Computed values

Formula	Space group	System	Functional	Remark	Result	experiment
TaWSi₄	P4/nmm, no. 129	-	HSE06	-	N(E) within ~0.4 eV of EF 0.162 states/eV per atom	-
LaSF	P4/nmm, no. 129	-	LDA	-	reciprocal of the direction-averaged inverse hole effective mass 0.602 mₑ	-
PdCo₃SiGe₃	Cm, no. 8	-	MACE-MPA-0 (machine-learned potential)	-	bulk modulus 135 GPa	-
ordered In₂.₅Ga₀.₅Te₄	I4̄, no. 82	at p = 0.5 GPa	r2SCAN	-	length of lattice vector a 10.12 Å; cell parameter along the c axis 8.952 Å; D_calc 6.035 g/cc; mean NN distance 2.815 Å; distance from tellurium to the closest atom in its first coordination shell 2.678 Å; largest Te–ligand distance in the first coordination shell 3.226 Å	-
Y₂Se₃	P3̄m1, no. 164	-	PBEsol	-	calculated band gap Eg 1.01 eV	-
CsScMnI6	P312	-1.5% biaxial strain in the (0001) plane	CHGNet 0.3.0 (machine-learned potential)	-	atomic volume 47.5 Å³/atom	-
MnPt₄CoNi₃	Imm2, no. 44	(001) biaxial strain, ε = +1%	r2SCAN	-	N(E) within ~0.2 eV of EF 0.790 states/eV per atom; spin polarization ratio near the Fermi energy -37.51 %; largest on-site spin moment 3.856 Bohr magnetons; total energy per atom referenced to zero strain 3.002 meV atom⁻¹; direction-averaged in-plane stress σip (positive for tension) 3.479 GPa	-
Fe₃Pt₄In	Pmmm, no. 47	constrained to the Fe₃Pt₄Al lattice	PBEsol	-	N(E) within ~0.2 eV of EF 0.638 states/eV per atom; spin polarization ratio near the Fermi energy -42.56 %; largest on-site spin moment 2.856 Bohr magnetons; magnetocrystalline anisotropy energy (positive for an easy axis) -0.376 meV atom⁻¹; uniaxial magnetocrystalline anisotropy constant Ku (positive for easy axis) -4.431 MJ/m³; orbital moment of the most magnetic element 0.066 Bohr magnetons	-
C7H8O2Te	P-1	+1.5% uniaxial strain along [010]	r²SCAN+D3(BJ)	-	atomic volume 10.7 Å³/atom	-
Au₇Pt	I4/mmm, no. 139	-	HSE06	-	atomic volume 17.2 Å³/atom	-
HfFeCd₄	F4̄3m, no. 216	-	SevenNet-l3i5 (machine-learned potential)	not the ground state	min. optical phonon freq. at Γ (imag. as negative) -27.04 cm-1	-
AgNiS2	P63/mmc	-	rMS-RPBEl	-	R at 589 nm 51.02 %; refractive index n (λ = 589 nm) 3.311; extinction coefficient κ (λ = 589 nm) 2.908; refractive index n (λ = 193 nm) 1.269; extinction coefficient κ (λ = 193 nm) 1.044	-
Ti₅Ni₃	P4/mmm, no. 123	-	MEAM (force field)	-	Voigt–Reuss–Hill shear modulus 58.07 GPa; VRH-averaged elastic modulus E 151.8 GPa; elastic modulus C11 197.3 GPa; elastic modulus C12 89.01 GPa; elastic modulus C13 110.4 GPa; elastic modulus C33 165.9 GPa	-
C₁₃H₉BrN₂O₂Se	P2₁/c, no. 14	-	r²SCAN+D3(BJ)-ATM	-	CBM effective mass 5.74 mₑ	-
Ta₅Mn₄Ni	P4/mmm, no. 123	(001) biaxial strain, ε = +2%	GAM	-	atomic volume 14.6 Å³/atom	-
Cs2SnF6	Fm-3m	-	r2SCAN	-	heat of formation -3.00 eV per atom	-
PdAu₅Cu₄	Cmmm, no. 65	-	vdW-DF3-opt2	-	N(E) within ~0.2 eV of EF 0.280 states/eV per atom	-
C₆H₅NO₃	P2₁/m, no. 11	at p = 4 GPa	r²SCAN+D3(BJ)	-	reciprocal of the direction-averaged inverse hole effective mass 1.596 mₑ	-
C₁₈H₁₂N₂S₂	P1̄, no. 2	-	r²SCAN+D3(BJ)	-	CBM effective mass 3.27 mₑ	-
Nb₄Au₃	P6/mmm, no. 191	-	HSE06	-	bulk modulus 191 GPa	-
MnBSn	P2₁/m, no. 11	-	LDA	-	calculated band gap Eg 0.00 eV	-
Ba₂IrAu	R3m, no. 160	(0001) biaxial strain, ε = -1.2%	r2SCAN	-	(0001) out-of-plane strain 0.529 %	-
MgZrPt₄Ga₂	Amm2, no. 38	(001) biaxial strain, ε = +1%	PBEsol	-	atomic volume 16.3 Å³/atom	-
cubic Laves phase UAl₂	-	-	TM	-	net magnetic moment μ 0.84 Bohr magnetons per atom	-
MgFePdPt	Pmma, no. 51	Pmma-type order, 100% pairs of dissimilar atoms	TM	-	N(E) within ~0.4 eV of EF 0.570 states/eV per atom; spin polarization ratio near the Fermi energy -54.11 %; largest on-site spin moment 3.125 Bohr magnetons	-
V₆CoSi₇	P4/mmm, no. 123	-	PBEsol	-	N(E) within ~0.4 eV of EF 0.824 states/eV per atom	-
Mg4S2SeTe	P3m1	+1% biaxial strain in the (0001) plane	PBEsol	-	length of lattice vector a 4.248 Å; cell parameter along the c axis 13.34 Å; D_calc 2.931 g/cc; mean NN distance 2.518 Å; distance from magnesium to the closest atom in its first coordination shell 2.440 Å; largest Mg–ligand distance in the first coordination shell 2.810 Å	-
LaTaN₂O	P3₂21, no. 154	-	HSE06	-	calculated minimum direct band gap 2.421 eV; median of the energy distribution of optical transitions 6.707 eV; total-energy difference E − E_Fmmm -31.00 meV atom⁻¹	LaTaN2O (alloy, Imma): band gap = 2.0 eV (optical measurement)
CuIrSnSe4	Imma	-	optB88-vdW	-	calculated minimum direct band gap 0.393 eV	-
Sr₂CdO₃	I4/mmm, no. 139	-	r2SCAN	-	CBM effective mass 0.34 mₑ	-
CoPdSi₄	R3̄m, no. 166	-	r²SCAN+rVV10	doubtful: it includes the strain energy of another functional's geometry	heat of formation -0.32 eV per atom	-
C₁₀H₆Cl₂AgI₄N₂	P1̄, no. 2	-	rVV10	-	N(E) within ~0.4 eV of EF 0.131 states/eV per atom	-